Calculations on face-centered cubic Pt with DFT (r2SCAN) yield a density of states within about 0.2 eV of the Fermi energy of 1.742 states/eV per atom, a mean Fermi velocity ⟨v_F⟩ of 4.294 10⁵ m/s, an intraband plasma frequency ω_p (isotropic average) of 8.846 eV and a ρ × λ (directional average) of 3.605 10⁻¹⁶ Ω m². Experiment gives it a plasma energy of 5.15 eV (Drude fit by eye to infrared optical constants).
With DFT (r2SCAN), we obtain for tetragonal TaW₂ [I4/mmm, #139] (with the lattice vectors of TaNi₂) a density of states within about 0.2 eV of the Fermi energy of 0.442 states/eV per atom and a mean Fermi velocity ⟨v_F⟩ of 8.754 10⁵ m/s.
Calculations on cubic Pd [Fm-3m, #225] (pressure: 8 GPa) with rSCAN yield a density of states within about 0.2 eV of the Fermi energy of 1.934 states/eV per atom and a mean Fermi velocity ⟨v_F⟩ of 3.122 10⁵ m/s.
Calculations on hexagonal VNb₃N₄ [P-6m2, #187] (with the lattice vectors of VW₃N₄) with DFT (LDA) yield a density of states within about 0.2 eV of the Fermi energy of 0.132 states/eV per atom.
Calculations on trigonal Ta₂NbCN₂ [P3m1, #156] with DFT (PBEsol) yield a density of states within about 0.2 eV of the Fermi energy of 0.398 states/eV per atom, a VRH shear modulus G of 217.0 GPa, a Young's modulus (Voigt–Reuss–Hill average) of 534.8 GPa, a stiffness matrix element C11 of 609.1 GPa, a stiffness matrix element C12 of 205.0 GPa and a stiffness matrix element C13 of 136.6 GPa.
With vdW-DF-C09, we obtain for tetragonal Ti₂VCN₂ [I4/mmm, #139] a density of states within about 0.2 eV of the Fermi energy of 0.395 states/eV per atom.
Calculations on cubic Li₂CuPb [F-43m, #216] with DFT (r2SCAN) yield a density of states within about 0.2 eV of the Fermi energy of 0.256 states/eV per atom, a mean Fermi velocity ⟨v_F⟩ of 10.29 10⁵ m/s, a VRH shear modulus G of 29.22 GPa, a Young's modulus (Voigt–Reuss–Hill average) of 73.40 GPa, a stiffness matrix element C11 of 68.18 GPa and a stiffness matrix element C12 of 41.14 GPa.
With DFT (PBE), we obtain for trigonal CaZn₂Sb₂ [P-3m1, #164] (pressure: 0.5 GPa) a density of states within about 0.2 eV of the Fermi energy of 0.037 states/eV per atom.
Calculations on orthorhombic MoTiGe₂Si₂ [F222, #22] with DFT (PBE) yield a density of states within about 0.2 eV of the Fermi energy of 0.481 states/eV per atom.
With DFT (r2SCAN), we obtain for fcc Cu (pressure: 12 GPa) a density of states within about 0.2 eV of the Fermi energy of 0.275 states/eV per atom, a mean Fermi velocity ⟨v_F⟩ of 11.61 10⁵ m/s, an intraband plasma frequency ω_p (isotropic average) of 9.538 eV and a ρ × λ (directional average) of 6.304 10⁻¹⁶ Ω m². In the lab, Cu (Fm-3m) at ambient pressure shows a plasma energy of 9.04 eV (unscreened Drude value).
Calculations on hexagonal VZrC₂ [P-6m2, #187] with AM05 yield a density of states within about 0.2 eV of the Fermi energy of 0.346 states/eV per atom and a mean Fermi velocity ⟨v_F⟩ of 4.148 10⁵ m/s.
Calculations on B2 AuZn [Pm-3m, #221] (pressure: 20 GPa) with DFT (PBEsol) yield a density of states within about 0.2 eV of the Fermi energy of 0.223 states/eV per atom, a mean Fermi velocity ⟨v_F⟩ of 14.76 10⁵ m/s, an intraband plasma frequency ω_p (isotropic average) of 9.877 eV and a ρ × λ (directional average) of 7.684 10⁻¹⁶ Ω m².
Calculations on hcp Hf [P63/mmc] (-1% biaxial strain in the (0001) plane) with DFT (PBEsol) yield a density of states within about 0.2 eV of the Fermi energy of 0.813 states/eV per atom, a mean Fermi velocity ⟨v_F⟩ of 3.845 10⁵ m/s, an intraband plasma frequency ω_p (isotropic average) of 4.198 eV, a free-carrier plasma energy in the ab plane of 4.067 eV, a Drude plasma energy ħω_p along the c axis of 4.449 eV and a ρ × λ (directional average) of 13.72 10⁻¹⁶ Ω m².
With DFT (PBEsol), we obtain for cubic LiAu₅ [F-43m, #216] a density of states within about 0.2 eV of the Fermi energy of 0.199 states/eV per atom, a VRH shear modulus G of 33.26 GPa, a Young's modulus (Voigt–Reuss–Hill average) of 91.41 GPa, a stiffness matrix element C11 of 146.7 GPa, a stiffness matrix element C12 of 108.4 GPa and a stiffness matrix element C44 of 48.13 GPa.
Calculations on cubic Pd₂Si [Fm-3m, #225] with DFT (r2SCAN) yield a density of states within about 0.2 eV of the Fermi energy of 0.557 states/eV per atom and a mean Fermi velocity ⟨v_F⟩ of 5.936 10⁵ m/s.
With DFT (PBE), we obtain for Mo2TaC2N [P-3m1] a density of states within about 0.2 eV of the Fermi energy of 0.473 states/eV per atom.